First-principles data

When unstrained LuAu (Pm-3m) is measured, the volume is 21.35 Å³/atom (diffraction). Within PBE+D3(BJ), B2 LuAu [Pm3̄m, #221] (+3% biaxial strain in the (001) plane) is found to have a volume of 21.9 Å³ per atom.

Within GGA-PBEsol, HfZrTi2N4 [I-4m2] is found to have a volume of 10.6 Å³ per atom.